Computed values

formula, space group, functional, remark, result, observed
Mn2Na2OSe2, "I4/mmm, no. 139", "PBE, unrelaxed", -, average altermagnetic spin splitting (PBE) 0.551 eV; maximal altermagnetic spin-splitting energy at the GGA-PBE level 1.37 eV; largest PBE site magnetic moment 3.76 μB, -
NiSrC2, "Amm2, no. 38", r²SCAN, -, mass density 5.04 g/cc; energy above the convex hull of competing phases -48 meV atom⁻¹; cohesive energy per atom 5.61 eV atom⁻¹, -
CuB4AsS3, Pm, r²SCAN, -, mass density 3.46 g/cc; cohesive energy per atom 4.69 eV atom⁻¹, -
MnCaSi2O6, "C2/c, no. 15", r2SCAN+U+rVV10, -, theoretical lowest direct bandgap 3.81 eV, -
Tc2NbGe, "Fm-3m, no. 225", r²SCAN, -, formation energy per atom -0.3 eV atom⁻¹, -
ordered YCuSe0.5S1.5, "P-1, no. 2", r²SCAN, -, V/N 19 Å^3/atom, -
LiTiCl3, R3c, r2SCAN+U+rVV10, -, mass density 2.63 g/cc; energy above the convex hull of competing phases 25 meV atom⁻¹, -
TaPb7S2, P-3m1, r2SCAN+rVV10, -, formation energy per atom -0.4 eV atom⁻¹, -
δ′-Ti2N, "I41/amd, no. 141", PBE, -, formation energy per atom -1.3 eV atom⁻¹, Ti2N (P42/mnm): formation enthalpy = -1.373 eV/atom (handbook value quoted as experimental)
HgZnMoO4, F-43m, HSE06, -, theoretical E_gap 4.2 eV, -
SbCl3F6, "P2/c, no. 13", r2SCAN+D4, -, mass density 3.24 g/cc; energy above the convex hull of competing phases -3 meV atom⁻¹, -
ReVCl6, "P312, no. 149", r2SCAN+U fit to orders, -, Weiss constant from a fit to ordered spin states -264 K; T_N^MF (total-energy mapping) 231 K, -
Ni2SrGe, "P63/mmc, no. 194", r²SCAN, -, mass density 6.06 g/cc; energy above the convex hull of competing phases 2 meV atom⁻¹; cohesive energy per atom 4.16 eV atom⁻¹; Fermi-level density of states 0.55 per eV per atom, -
NaMnCrCl6, R3, PBE, -, theoretical lowest direct bandgap 1.90 eV, -
FeCs2Br6, "Fm-3m, no. 225", r2SCAN+U, the magnetic order is undecided, "largest local moment 3.84 μB; μ_0M_s 0.15 T; Fermi-level spin polarization magnitude 65 %; lowest energy among non-FM spin configurations, referenced to FM 2 meV per magnetic atom", -
Cu2Co15Y2, "C2, no. 5", r²SCAN, -, mass density 8.17 g/cc; energy above the convex hull of competing phases 24 meV atom⁻¹; cohesive energy per atom 4.63 eV atom⁻¹; Fermi-level density of states 0.78 per eV per atom, -